formula & space group & functional & average volume per atom [Å³ per atom] & experimental value \\
\hline
Ti3W15In2 & P4/mmm & DFT (r2SCAN) & 16.5 & - \\
LaCrReO6 & F-43m & DFT (r2SCAN) & 12.4 & - \\
Ba3Sr6Pd & P-1, No. 2 & DFT (r2SCAN) & 54.5 & - \\
RhP3 & Im-3 & DFT (r2SCAN) & 16.2 & - \\
ZnBe2Se3 & Cmc2_1, No. 36 & r²SCAN+rVV10 & 18.7 & - \\
Rb3NaBe2F8 & P-3m1, No. 164 & DFT-PBE & 16.1 & volume = 15.75 Å³/atom (diffraction) \\
Cd4Bi5 & R-3m, No. 166 & DFT (r2SCAN) & 28.8 & - \\
CrSbTe & Pmn21 & r²SCAN+rVV10 & 24.9 & - \\
K2BiCl6 & P21/c & DFT (r2SCAN) & 30.7 & - \\
Re2NiOs & Cmcm & DFT (r2SCAN) & 13.4 & - \\
Gd2Ru3Os2Ga9 & I4mm, No. 107 & DFT (r2SCAN) & 15.9 & - \\
Mg2ZnBe2Se5 & C2 & r²SCANh & 21.6 & - \\
B2SeS2 & P2_1/m, No. 11 & r²SCAN+rVV10 & 22.4 & - \\
PbSnS3 & C2/m, No. 12 & r²SCAN+rVV10 & 25.4 & - \\
Ba2RhNbO6 & Fm-3m, No. 225 & r²SCANh & 13.2 & - \\
YB3O6 & Ibam & DFT (r2SCAN) & 9.8 & - \\